First-principles data

compound  symmetry  case  method  remark  result  measured
gas-phase reaction MoOCl4 + HCOOH → MoO(HCOO)Cl3 + HCl  -  -  CCSD(T)//ωB97X-D3(BJ)  the same calculation in ωB97M-V missed its lab check on activation energies; the saddle lies below the separated products; its basis overbinds saddles with such heavy atoms, so the barrier is probably too low  activation enthalpy at 298 K (from separated reactants, singlet path) -8.3 kJ/mol  -
[010]-axis (401) symmetric tilt GB in rutile-structured TiO2  -  -  PBEsol  from thin grains and few k-points, so it can be tenths of an eV off; the two grains' band edges are offset, which narrows the gap; may depend on the cell's size; a lower structure may exist; the boundary is a wide layer  highest occupied level relative to the bulk valence band maximum -0.21 eV; lowest empty level relative to the bulk conduction band minimum 0.12 eV  -
aqueous conversion of [Cu(C2O4)(H2O)4] (octahedral, doublet, ligand bound by 2 carboxyl O) to [Cu(C2O4)(H2O)3] (square pyramidal, doublet, ligand bound by 2 carboxyl O)  -  balanced by liquid water; ligand, in any protonation state: oxalate  LC-ωPBE-D3(BJ)/SMD//B3LYP-D4 with no outer waters  not checked against measurements  standard Gibbs energy change at 25 °C -8.9 kJ/mol  -
helium–tin neutral-atom pair in isolation  -  most stable electronic state found within the spin-unrestricted approach  scalar-relativistic r2SCAN  -  net number of unpaired spins (0.8 Å apart) 2; net number of unpaired spins (0.9 Å apart) 2; net number of unpaired spins (1 Å apart) 2; net number of unpaired spins (1.1 Å apart) 2; net number of unpaired spins (1.2 Å apart) 2; net number of unpaired spins (1.3 Å apart) 2  -
clean (110) surface of tungsten  -  inhibitor layer of methoxytrimethylsilane (bound by SiMe3(OMe) → SiC4H11O* + ½ H2), 1.48 nm² supercell  optB88-vdW//r2SCAN+rVV10  r2SCAN+rVV10 missed its lab check on layers' densities and losses  reaction energy per added molecule (from 0 to 0.7 per nm²) -1.07 eV; reaction energy per added molecule (from 0.7 to 1.3 per nm²) -1.05 eV  -
otherwise H-covered 4H-SiC(0001) with bilayer steps  -  reaction C2H2(g) → C2H2* (addition to dangling bonds; one C atom bonds to the bare site) at a bare C atom at a step's edge, a neighbouring C bears H, 2.62 nm² cell  r2SCAN+rVV10  this method missed its lab check on barriers  activation barrier (from the adsorbed state) 0.30 eV; transition-state energy (relative to the separated reactants) 0.10 eV; reverse barrier 1.06 eV; overall barrier (largest rise from any state to a later one) 0.30 eV  -
the gas-phase dissociative electron attachment e⁻ + SiH2(NH2) → SiH2 + NH2⁻  -  -  r2SCAN-D4//ωB97X-D3(BJ)  not checked against measurements  thermochemical threshold energy at 0 K 3.11 eV  -
Zr vacancy (V_Zr) in amorphous Ru50Zr50  -  average over sites  RPBE on r2SCAN geometries  not checked against measurements; a learned potential made the glass; only 1 site gave a value; sites were chosen for an easy hop of the host's atom  formation energy (against bulk Zr) 2.94 eV  -
H diffusion toward the bulk at the Rh(111) surface  -  10.6 H/nm² (6/cell), weakest-bound adatom, surface → subsurface (≤ 2.15 Å deep), most stable site of each, rest on the surface  BEEF-vdW on rescaled rev-vdW-DF2 geometries  not checked against measurements  overall barrier (without zero-point energy) 0.75 eV  -
rutile TiO2 with 4 Te for Ti in 8 formula units  -  one quasi-random cell, stress-free, space group P1, the ideal rutile cell's axes a ≤ b  r2SCAN+rVV10  this method missed its lab check; functionals give different forms of the rutile cell; the cell is polar, so this may be a frozen ferroelectric's response; undoped rutile TiO2 comes out much too soft  soft-mode frequency along a 191 cm-1; soft-mode frequency along b 246 cm-1; soft-mode frequency along c 191 cm-1; soft-mode share of the ionic permittivity along a 0.14; soft-mode share of the ionic permittivity along b 0.21; soft-mode share of the ionic permittivity along c 0.07  -
vacancy-compensated Cd-doped Pca2₁ ZrO2, Cd on 3.12% of cation sites and vacancies on 1.56% of O sites  -  stress-free, Zr31CdO63 SQS supercell, one configuration  r²SCAN  not checked against measurements  lattice constant a 5.287 Å; lattice constant b 5.073 Å; lattice constant c 5.116 Å  -
reaction CH3O* + NH3* → CH3OH* + NH2* on N-terminated ε-TaN(10-11)  -  -  harmonic transition-state theory on RPBE//rev-vdW-DF2  -  log10 of the forward rate constant in s⁻¹ (200 °C, per site at unit coverages) -0.9; log10 of the forward rate constant in s⁻¹ (300 °C, per site at unit coverages) 1.4; log10 of the forward rate constant in s⁻¹ (400 °C, per site at unit coverages) 2.9; log10 of the backward rate constant in s⁻¹ (300 °C, per site at unit coverages) 5.7  -
gas-phase reaction [IrCl(CO)2]2 → 2 IrCl(CO)2  -  -  a collision-limit estimate on CCSD(T)//PBE0-D3(BJ)  not checked against measurements  log10 of an upper bound on the high-pressure rate constant in s⁻¹ (200 °C) -5.8; log10 of an upper bound on the high-pressure rate constant in s⁻¹ (300 °C) -1.3; log10 of an upper bound on the high-pressure rate constant in s⁻¹ (400 °C) 1.9  -
monoclinic (P21/c) HfO2 with La on 12.5% of the cation sites and Mo on 6.25% of the cation sites  -  stress-free, one quasi-random Hf26La4Mo2O64 cell  r2SCAN+rVV10  not checked against measurements; the monoclinic phase is strongly distorted  energy relative to the polar Pca21 phase -19.9 meV per formula unit  -
monoclinic HfO2  P21/c  Nb on Hf's site next to interstitial N, charge +2, C1 symmetry  r²SCAN  -  mean distance from N to 2 O neighbours (for the defect's N) 1.462 Å; net spin moment 0 μB  -
the reaction AlHF2* → AlF2* + H* on Al/Ni-terminated NiAl(110)  -  -  r2SCAN+rVV10//rev-vdW-DF2  the same calculation in rev-vdW-DF2 missed its lab check  activation barrier from the adsorbed reactant 0.05 eV; energy of the transition state relative to the gas-phase reactant -2.28 eV  -
CH2C(O)O* + O* -> CHC(O)O* + OH* on Ru (10-15)  -  -  RPBE//rev-vdW-DF2  not checked against measurements  reaction energy (each species adsorbed separately) 0.66 eV  -
wet chemical oxidation of the Si-Si bond of SiH2(OH)-SiF3 (Si cluster model) with aqueous H2O2  -  multistep oxidation in 1 M etchant with 3 extra explicit solvent waters  ωB97M-V/SMD//B3LYP-D4  this method missed its lab check  electronic energy of the reactant complex relative to the separated reactants -41.0 kJ/mol; electronic energy of the first transition state relative to the separated reactants (Si-O forms and H transfer) -27.3 kJ/mol; electronic energy of the intermediate relative to the separated reactants (with the bond whole) -40.7 kJ/mol; electronic energy of the second transition state relative to the separated reactants (Si-O forms, Si-Si breaks, O-O breaks and H transfer) -10.3 kJ/mol; electronic energy of the product complex relative to the separated reactants -629.3 kJ/mol  -
PbHfO3  R3c  -  DD-PBE0 on r2SCAN+rVV10 geometries  -  computed band gap 4.13 eV  PbHfO3 (perovskite, Pbam): band gap = 3.4 eV (optical measurement)
non-crystalline InGaZnO4 formed by cooling at 270 kelvin per picosecond  -  O atom (bonded to 1 In, 1 Ga and 1 Zn; 3.07 Å from the defect) at interstitial H (charge -1; as H on metal; nearest metals Zn at 1.6 Å, Zn at 1.8 Å, In at 2.7 Å, Zn at 3.2 Å and Zn at 3.6 Å)  r²SCAN  such values missed their lab check; a learned potential made the glass; the structure isn't a minimum in HSE06; usually not the lowest form at this charge  quadrupole coupling C_Q of ¹⁷O 4.31 MHz; field-gradient asymmetry η 0.80  -
hafnium(IV) silicate (HfSiO4)  I41/amd, no. 141  P_Si defect, spin state with total moment 0 μB for defect charge -1 and 1 μB for defect charge -2  DD-r2SCAN  it has rearranged away from the named sites; one charge is never the lowest (negative U); from an extrapolated curve; such values missed their lab check  relaxation energy (charge -2, from the geometry of charge -1) 2.28 eV; Huang Rhys factor (charge -2, from the geometry of charge -1) 51  -
monoclinic HfO2, space group P21/c, doped with beryllium (3.12% of cation sites) and containing 1.56% compensating oxygen vacancies  -  stress-free, Hf31BeO63 SQS supercell, one configuration  LDA  not checked against measurements  mean optical permittivity 4.91  -
extra Ru atom in fluorosilicate glass (SiOF) with 7% F  -  charge state -1, E_F at midgap, averaged over the lowest-energy site of each cell  PBEsol on r2SCAN geometries  not checked against measurements; the glass is a bond-switching model  solution energy (against bulk Ru) 6.80 eV; solution energy (against a free Ru atom) -0.97 eV  -
CH3N(CH2)CH3* dissociation to CH3N(CH2)CH2* + H* on the IrAl(110) surface exposing both Al and Ir  -  -  optB88-vdW//rev-vdW-DF2  the same calculation in rev-vdW-DF2 missed its lab check  activation barrier from the adsorbed reactant 0.67 eV  -